ZnHgSeTe (space group Pmm2), -1% biaxial strain in the (100) plane by SevenNet-0 (machine-learned potential) → minimum optical phonon frequency ω_min at the Γ point (imaginary modes negative) 34.15 cm⁻¹
InGaZnO₄ (space group R3m, no. 160) by DFT-PBE → minimum optical phonon frequency ω_min at the Γ point (imaginary modes negative) 85.76 cm⁻¹
GeS2, sheet, +0.8% biaxial strain in its plane by DFT-PBE → calculated E_gap 1.30 eV
wurtzite AlSb by DFT-PBEsol → mean atomic volume 29.3 Å³ per atom; vs lab value: AlSb (F-43m): volume = 28.86 Å³/atom (diffraction)
rutile NbO₂ (space group P4₂/mnm, no. 136) by DFT (LDA) → mean atomic volume 11.4 Å³ per atom; vs lab value: NbO2 (I41/a): volume = 11.69 Å³/atom (diffraction)
face-centered cubic Th, initial structure: fcc by DFT-PBEsol → elastic modulus C44 63.35 GPa, Poisson's ratio (Voigt–Reuss–Hill average) 0.215, speed of sound (longitudinal, polycrystalline) 3.014 km s⁻¹, polycrystalline shear wave velocity 1.817 km s⁻¹, elastic-constant Debye temperature TD 191.4 K; vs lab value: C44 = 48.08 GPa (α, fcc, single crystal, 160 K), Poisson's ratio = 0.27 (polycrystal, 295 K), longitudinal speed of sound = 2850 m/s (fcc), transverse speed of sound = 1.6 km/s, Debye temperature = 163 K (0 K, from elastic constants)
NbMoS₃Se (space group P3m1, no. 156), (0001) plane strained biaxially by +2.4% by GFN1-xTB (tight binding) → calculated E_gap 0.00 eV
ordered Sn₀.₅Ge₀.₂₅Si₀.₂₅O₂ (space group I4̄, no. 82), (110) plane strained biaxially by -0.8% by rigid-ion Morse (force field) → strain energy 0.903 meV atom⁻¹, mean biaxial stress (tension positive) -2.119 GPa